Calculated properties

MnNi4 in #65 was studied in r2SCAN+rVV10, where its modulus of rigidity (G) equals 104 GPa and its Young modulus equals 266 GPa. Measurements on MnNi4 (alloy, Fm-3m) find a Young's modulus of 191 GPa (nanoindentation).

Ba2O18Ru7 in #2 was studied in r2SCAN+U, where its modulus of rigidity (G) equals 72 GPa and its Young modulus equals 184 GPa.

BeSb2Sn in #122 was studied in r2SCAN+rVV10, where its modulus of rigidity (G) equals 35 GPa and its Young modulus equals 86 GPa.

Within r2SCAN+rVV10, AuGe4K3 in #59 is found to have a modulus of rigidity (G) of 11 GPa and a Young modulus of 29 GPa.

Ag8BiTe6 in R-3 was studied in r2SCAN+rVV10, where its modulus of rigidity (G) equals 12 GPa and its Young modulus equals 32 GPa.

Within DFT-r2SCAN, CaPd3Sb2 in #12 is found to have a modulus of rigidity (G) of 29 GPa and a Young modulus of 79 GPa.

Within DFT-r2SCAN, Pt3Ru in #129 is found to have a modulus of rigidity (G) of 91 GPa and a Young modulus of 247 GPa.

Within DFT-r2SCAN, CuGa3Ta2 in #194 is found to have a modulus of rigidity (G) of 111 GPa and a Young modulus of 276 GPa.

Within DFT-r2SCAN, Ge2MgTb2 in #127 is found to have a modulus of rigidity (G) of 61 GPa and a Young modulus of 146 GPa.

GaMnRh2 in #225 was studied in DFT-r2SCAN, where its modulus of rigidity (G) equals 95 GPa and its Young modulus equals 246 GPa.

MgPt2Si2 in #12 was studied in DFT-r2SCAN, where its modulus of rigidity (G) equals 60 GPa and its Young modulus equals 158 GPa.

Within r2SCAN+rVV10, AsLaTe in #62 is found to have a modulus of rigidity (G) of 39 GPa and a Young modulus of 97 GPa.